Measurements on bulk BaNb2O6 (C2221) find a band gap of 3.84 eV (powder, diffuse reflectance).
Q: What does HISS give for the (110) surface plane of barium metaniobate (BaNb₂O₆) (C2/m, #12) (10.8 Å thick film)?
A: The calculated band gap Eg is 6.16 eV.

Q: What does r²SCAN give for a neutral Rb vacancy in hcp Rb (P63/mmc) (36-atom cell)?
A: The average DOS within approximately ±0.4 eV of the Fermi level is 0.850 states/eV per atom.

Q: What does GGA-PBEsol give for Ag₃RhPt₅ intermetallic (Fmm2, #42)?
A: The average DOS within approximately ±0.4 eV of the Fermi level is 1.205 states/eV per atom, the Hill-averaged shear modulus GH is 67.61 GPa, the modulus of elasticity (Hill average) is 183.7 GPa, the maximum zone-centre vibrational frequency of the computational cell is 197.4 cm-1, the ΔH_mix relative to Rh₄Pt₅ (I4/mmm) and Ag₄Pt₅ (I4/mmm) is 52.87 meV/atom and the Poisson's ratio (Voigt–Reuss–Hill average) is 0.359.

When YNbO4 (C2/c) is measured, the band gap is 4.4 eV (transmittance).
Q: What does DD-RSH-CAM give for fergusonite yttrium niobate?
A: The calculated largest energy gap near the Fermi level is 6.376 eV and the calculated energy gap between occupied and unoccupied states is 6.376 eV.

Task: estimate the GGA-PBEsol result for an As_Se center (next to 1 Nb and 2 Zr) in a sheet of zirconium niobium selenide (Zr₂NbSe₆) (site fraction 1/18).
Answer: ΔE_sub 1.35 eV

Q: What does DFT-LDA give for the (100) SnSi₄C surface (Imm2, #44) (7.1 Å thick film)?
A: The WF is 5.03 eV.

Q: What does GGA-PBEsol give for rubidium sodium copper phosphide (RbNaCuP) (P2₁/m, #11)?
A: The CBM effective mass is 0.24 m₀.

Task: estimate the GGA-PBEsol result for a neutral Va_Y center in YPd₆Al intermetallic (P4/mmm, #123) (supercell size: 32 atoms, reference: pure elements).
Answer: defect formation energy 5.46 eV

Q: What does GGA-PBEsol give for a Se_I center (next to 2 Ga, 3 K and 1 Na) in potassium sodium gallium iodide (K₂NaGaI₄) (P2/m, #10) (25% Se-doped) (remark: doubtful)?
A: The total magnetic moment per cell is 0.200 μ_B and the maximum local spin moment is 0.063 μ_B.

Q: What does r²SCAN give for a Cd_In center (site 3 of 3) in In₆AlPSb₆ (P1, #1) (site fraction 1/12)?
A: The calculated largest energy gap near the Fermi level is 0.403 eV and the calculated energy gap between occupied and unoccupied states is 0.000 eV.

Q: What does r²SCAN give for a Sn_As center in La₂AsSe (I4₁/amd, #141) (site fraction 1/8)?
A: The ΔE_sub is 2.06 eV.

Q: What does optPBE-vdW give for a neutral Va_Ca center in calcium nickel silver carbide (Ca₂NiAgC) (P4/mmm, #123) (supercell size: 30 atoms, reference: pure elements) (remark: doubtful: it includes the strain energy of another functional's geometry)?
A: The defect formation energy is 2.97 eV.

Task: estimate the HSE result for Mg3AgIn12 (P4/mmm).
Answer: average DOS within approximately ±0.4 eV of the Fermi level 0.370 states/eV per atom

Task: estimate the GGA-PBEsol result for Mn₃Ga₂Al intermetallic (Cmmm, #65).
Answer: average DOS within approximately ±0.2 eV of the Fermi level 0.500 states/eV per atom, spin polarization near the Fermi level -31.55 %, Hill-averaged shear modulus GH 81.43 GPa, modulus of elasticity (Hill average) 207.1 GPa, maximum local spin moment 2.436 μ_B and Poisson's ratio (Voigt–Reuss–Hill average) 0.271

Task: estimate the r²SCAN result for a Pt_Ti center (3-fold site) in titanium carbide (Ti₈C₅) (R3̄m, #166) (site fraction 1/16).
Answer: ΔE_sub 1.15 eV

Task: estimate the CHGNet 0.3.0 (machine-learned potential) result for Nb₇ReRh₈ intermetallic (C2/m, #12) (dopants far apart).
Answer: pair association energy (negative favors association) 0.005 eV